Computed values

When hexagonal chromium mononitride (CrN) in P-6m2, #187 is calculated with MS-B86bl, the density of states within about 0.2 eV of the Fermi energy is 0.697 states/eV per atom and the ⟨vF⟩ is 3.394 10⁵ m/s.

When orthorhombic ordered W0.8Mo0.2 in Fmmm, #69 (+2.4% [010] uniaxial strain) is calculated with PBEsol, the minimum optical phonon frequency ω_min at the Γ point (imaginary modes negative) is 81.67 1/cm.

When indium vanadate-V ((001) plane strained biaxially by +3%) is calculated with PBEsol, the theoretical minimum direct energy gap is 1.634 eV.

When rhombohedral BTO ((0001) plane strained biaxially by +0.8%) is calculated with r2SCAN (remark: without LO-TO splitting), the highest-frequency Γ mode without LO–TO splitting is 539 1/cm. Experimentally, unstrained BaTiO3 (R3m) has a highest zone-centre phonon of 522 cm⁻¹ (single crystal, Raman scattering).

We ran PET-OMAD-S (machine-learned potential) on rhombohedral Al2CaP2 in R-3m, #166 and found that its formation energy per atom is -0.75 eV per atom.

When BaAu2O4 in I41/a is calculated with PBEsol, the formation energy per atom is -1.15 eV per atom.

We ran LAK on trigonal Cs3HF2 in P-3m1, #164 and found that its theoretical minimum direct energy gap is 3.751 eV.

When SrMg2NSb in P4/mmm is calculated with PBEsol, the bulk modulus K is 66 GPa.